DFT results

With DFT (PBEsol), we obtain for Zr4SiSn (space group I422) a min. optical phonon freq. at Γ (imag. as negative) of 107.6 cm⁻¹, a phonon contribution to the basal-plane electrical resistivity at 300 K of 36.31 micro-ohm cm, a c-axis resistivity due to electron-phonon scattering at 300 K of 17.17 micro-ohm cm, an EPC constant λ of 0.226 and a mean free path le of conduction electrons at 300 K of 8.185 nm.
Calculations on In2 Mn1 (space group P4/mmm) with HSE06 hybrid DFT yield a magnetization M of 1.26 μB per atom.
With HSE06 hybrid DFT, we obtain for Al1 B1 N2 (space group Cm) (ε_biax = +1% in the (100) plane) a calculated direct gap Eg,dir of 4.673 eV.
With PET-OMat-S (machine-learned potential), we obtain for Hg2 S1 Se1 (space group I-42d) a cell volume per atom of 28.8 Å3/atom.
With r2SCAN meta-GGA, we obtain for t-ZrO₂ ([100]–[001] shear strain: +4.5%) a ⟨dNN⟩ of 2.068 Å, a shortest bond length from Zr to its first coordination sphere of 2.065 Å and a longest Zr–neighbour distance in the first coordination sphere of 2.079 Å.
With r2SCAN+D3(BJ)-ATM, we obtain for V5Ga (space group Cmmm) a density of states within about 0.2 eV of the Fermi energy of 0.935 states/eV per atom.
Calculations on Ba3CaSe4 (space group P4/mmm) (-3% uniaxial strain along [110]) with r2SCAN meta-GGA yield a calculated E_gap of 2.19 eV.
With DFT (PBEsol), we obtain for Au2 Ba1 La1 Sn2 (space group P-3m1) (uniaxially strained by +1.5% along [0001]) a min. optical phonon freq. at Γ (imag. as negative) of -25.36 cm⁻¹.
Calculations on H6O2ICl (space group R3m) (-2% biaxial strain in the (0001) plane) with optB88-vdW (remark: doubtful: it relaxed to a cell whose proportions differ from the given one's by over 8%; without LO-TO splitting) yield an ω_max(Γ) of 2817 cm⁻¹.
Calculations on I4 Sn1 (space group P-43m) with HSE06+D3 yield a D_calc of 3.873 g/cm3, a ⟨dNN⟩ of 2.672 Å, a lattice parameter a of 6.452 Å and a mean first-shell distance at the I site of 2.672 Å. In experiments on I4 Sn1 (cubic, Pa-3), the density is 4.46 g/cm³ (298 K).
Calculations on Si3 Sn1 (space group Pmmn) ((010) biaxial strain, ε∥ = -2.25%, ε⊥ = 0) with B1WC yield a calculated direct gap Eg,dir of 0.913 eV, a total energy per atom referenced to zero strain of 15.80 meV atom⁻¹ and a mean biaxial stress (tension positive) of -4.951 GPa.
Calculations on PtS2 (space group P63mc) with r2SCAN+D3(BJ) yield a lattice thermal conductivity at 300 K, averaged over x, y and z of 99.17 W/mK, a lattice thermal conductivity perpendicular to the c axis at 300 K of 147.0 W/mK, a c-axis lattice thermal conductivity at 300 K of 3.547 W/mK and a directionally averaged lattice thermal conductivity at 300 K without isotope scattering of 104.3 W/mK. As measured, PtS2 (P-3m1) has a thermal conductivity of 85.6 W/(m K) (film, 4 nm, in the basal plane, 295 K, optothermal Raman).